Task: estimate the PET-OMat-S (machine-learned potential) result for PbSrZr2O6 (P4/mmm, No. 123).
Answer: volume 14.6 A^3/atom

Task: estimate the optB88-vdW result for CdHgSe2 (P3m1, No. 156) (-2.4% uniaxial strain along [1-100]).
Answer: volume 30.4 A^3/atom

Q: What does GGA-PBE give for AuCuSn2 (P3m1, No. 156) (-2.4% biaxial strain in the (0001) plane)?
A: The volume is 20.8 A^3/atom.

Q: What does MACE-MPA-0 (machine-learned potential) give for ScIn3O6 (R3, No. 146) (-1% uniaxial strain along [11-20])?
A: The volume is 12.9 A^3/atom.

Task: estimate the RPBE result for In2Al3P3As2 (R3m, No. 160) (+1.6% biaxial strain in the (0001) plane).
Answer: volume 25.5 A^3/atom

Task: estimate the SevenNet-0 (machine-learned potential) result for Cu2ScAlO4 (P-3m1, No. 164).
Answer: volume 11.6 A^3/atom

Task: estimate the EAM (force field) result for WMo3 (P4/mmm, No. 123) (-0.75% biaxial strain in the (001) plane).
Answer: volume 15.6 A^3/atom

Task: estimate the r²SCAN result for TiMoN2 (C2/m, No. 12) (+1.6% biaxial strain in the (100) plane).
Answer: volume 10.0 A^3/atom

Task: estimate the r²SCAN result for pyrochlore AgTaO3 (Fd-3m, No. 227) (+1.2% biaxial strain in the (110) plane).
Answer: volume 14.3 A^3/atom
In experiments on unstrained AgTaO3 (R3c), the volume is 12.10 Å³/atom (diffraction).

Q: What does r²SCAN give for MoGe2 (Pnma, No. 62) (+1% uniaxial strain along [001])?
A: The volume is 15.8 A^3/atom.
Experimentally, unstrained MoGe2 (Pnma) has a volume of 15.65 Å³/atom (diffraction).

Q: What does r2SCAN+rVV10 give for S (R-3m, No. 166)?
A: The volume is 16.7 A^3/atom.
In experiments on S (Fddd), the volume is 25.32 Å³/atom (diffraction).

Q: What does GGA-PBE give for Sn3SiO8 (Cmmm) (+1% uniaxial strain along [001])?
A: The volume is 11.4 A^3/atom.